Simulation summary

- Au in Fm-3m, #225: r2SCAN atomic volume 17.5 A^3/atom [experimental value: volume = 16.88 Å³/atom (293 K, diffraction)]